DFT results

Compound; Space group; lab value; Method; Energy of formation [eV/atom]
HoNi2Ge2; I4/mmm; -; DFT-r2SCAN; -0.71
Ga2HfI6; #14; -; r2SCAN+rVV10; -0.72
Mg2ZnCl6; #122; -; DFT-r2SCAN; -1.83
HfGeS4; #12; -; r2SCAN+rVV10; -1.02
KBaScGe2O7; #9; -; DFT-PBEsol; -2.42
alpha-NaNH2; #70; formation enthalpy = -124 kJ/mol (rhombic, 298 K); DFT-r2SCAN; -0.41
BaSrTi2O6; #225; -; DFT-r2SCAN; -3.42
SrGaC3; #166; -; DFT-r2SCAN; -0.29
RbBa2Pt; #156; -; r2SCAN+rVV10; -0.47
LiEuPt2P2; #164; -; DFT-r2SCAN; -1.01
YNb2N4; #12; -; DFT-r2SCAN; -1.36
WSb2O6; P21/c; -; DFT-r2SCAN; -1.82
Tl2AgSeBr; #62; -; HSE06+D3; -0.43
KHCO2; #63; formation enthalpy = -679.7 kJ/mol (298.15 K, critically evaluated thermochemical data); DFT-r2SCAN; -1.38
Li2GeO3; #36; -; DFT-r2SCAN; -2.13
Ba3Sc2O5Cl2; #139; -; r2SCAN+rVV10; -3.45